When Fe2SrO5 (Pmc21) is calculated with r2SCAN+U, the average volume per atom is 14 Å3/atom.

We ran r²SCAN on TaSiO4 (P21) and found that its average volume per atom is 13 Å3/atom.

We ran r2SCAN+U on Fe3NaO5 (Pnnm) and found that its average volume per atom is 11 Å3/atom.

When RhCoAs (Pnma) is measured, the volume is 12.99 Å³/atom (diffraction). We ran r²SCAN on RhCoAs (Pnma) and found that its average volume per atom is 14 Å3/atom.

When CrFe2AgOF8 (Pnma) is calculated with r2SCAN+U, the average volume per atom is 13 Å3/atom.

We ran r²SCAN on HfCoYN3 (Pnma) and found that its average volume per atom is 12 Å3/atom.

When MgTiO2 (P63/mmc) is calculated with HSE, the average volume per atom is 9 Å3/atom.

We ran r2SCAN+U on TiEuPrO4 (Pc) and found that its average volume per atom is 14 Å3/atom.

When W5Si2 (P4/nmm) is calculated with r²SCAN, the average volume per atom is 15 Å3/atom.

We ran r2SCAN+rVV10 on Cu4TiAs2P2 (R-3m) and found that its average volume per atom is 16 Å3/atom.

We ran r2SCAN+rVV10 on Ag6MnO2 (P-3m1) and found that its average volume per atom is 15 Å3/atom.

We ran r2SCAN+rVV10 on YTl8KTe6 (I4/m) and found that its average volume per atom is 33 Å3/atom.

We ran r²SCAN on InNi3Co2 (P21/m) and found that its average volume per atom is 12 Å3/atom.

We ran r²SCAN on Ga2NiV4Ti (P-4m2) and found that its average volume per atom is 14 Å3/atom.

We ran r²SCAN on TiY2N2 (Cm) and found that its average volume per atom is 16 Å3/atom.

We ran r²SCAN on Ni2FeRe (Pmmn) and found that its average volume per atom is 12 Å3/atom.

We ran r2SCAN+rVV10 on IrBiYO5 (C2/m) and found that its average volume per atom is 14 Å3/atom.

When SrHg2As2 (P-3m1) is calculated with r2SCAN+rVV10, the average volume per atom is 26 Å3/atom.

We ran r²SCAN on NiTi2B3 (R-3m) and found that its average volume per atom is 10 Å3/atom.

When Cu3Sc (Pm-3m) is calculated with r²SCAN, the average volume per atom is 14 Å3/atom.

We ran r²SCAN on Sc4B3Bi (Cm) and found that its average volume per atom is 17 Å3/atom.

We ran r2SCAN+U on Cu12Mo3O16(SO4)5 (Pm) and found that its average volume per atom is 12 Å3/atom.

We ran r2SCAN+rVV10 on GaAg3I4 (P63mc) and found that its average volume per atom is 37 Å3/atom.

We ran r²SCAN on Nb2LiNa2O6 (C2/m) and found that its average volume per atom is 12 Å3/atom.